DFT results

According to DFT (r2SCAN), Pt2HfSn (space group Cmcm, no. 63) has a calculated fundamental gap including spin–orbit effects of 0.00 eV.
According to r2SCAN+rVV10, La6Ir2Te3Se (space group C2/m, no. 12) has an E_f of -1.58 eV atom⁻¹.
At the r2SCAN+rVV10 level, C13H13ClCuN2O3 (space group P-1, no. 2) shows a volume of 9.8 Å³/atom.
According to hybrid DFT (HSE06), LaNbO4 (space group P2/c) has a calculated E_gap of 4.94 eV. When LaNbO4 (monoclinic fergusonite, C2/c) is measured, the band gap is 4.35 eV (powder, UV-vis diffuse reflectance).